Computed values

Compound  Space group  System  Theory  Remark  Highest zone-center phonon frequency [cm⁻¹]  expt.
CaPdAg  Imma  -  SevenNet-0 (machine-learned potential)  without LO-TO splitting  217  -
MoPd₇  P6̄m2  -  DFT (PBEsol)  without LO-TO splitting  232  -
Ir₈Fe  I4/mmm  -  DFT (PBEsol)  without LO-TO splitting  216  -
Hf₉Co₁₁  I4/m  -  MACE-MPA-0 (machine-learned potential)  without LO-TO splitting  202  -
Pb2ScO3F  P4/nmm  -  DFT (PBEsol)  without LO-TO splitting  565  -
zinc blende Si₀.₅Ge₀.₅  -  -  GFN1-xTB (tight binding)  without LO-TO splitting  332  Si0.5Ge0.5 (diamond-type random alloy, Fd-3m): highest zone-centre phonon = 490 cm⁻¹ (film, 300 K, Raman scattering)
B2 AgCd  -  biaxially strained by +2.25% in the (001) plane  PET-OMat-S (machine-learned potential)  without LO-TO splitting  122  -
Co₆IrGe₄  P3m1  -  DFT (PBEsol)  without LO-TO splitting  310  -
TiNbMoCo  Imm2  -  PET-OMat-S (machine-learned potential)  without LO-TO splitting  267  -
BaGaBO₄  Pnma  -  MACE-MPA-0 (machine-learned potential)  without LO-TO splitting  1199  -
ordered Ga₀.₅Al₀.₅Te  P6̄m2  -  PET-OMAD-S+D3(BJ) (machine-learned potential)  without LO-TO splitting  438  -
Cr₂MoZn₁₂  I4/m  -  PET-OMat-S (machine-learned potential)  without LO-TO splitting  211  -
BaLa₅S₈  I4̄  -  PET-OMat-S (machine-learned potential)  without LO-TO splitting  267  -
HfCoGe2  P4/nmm  -  HSE06 hybrid DFT  without LO-TO splitting  323  -
ordered Mg₀.₅Zn₀.₅Se  P6̄m2  +3% [0001] uniaxial strain, lateral dimensions fixed  PET-MAD-S 1.6+D3(BJ) (machine-learned potential)  without LO-TO splitting  324  -
Rb₂MgGeS₄  I4̄2m  -  PET-MAD-S 1.6 (machine-learned potential)  without LO-TO splitting  390  -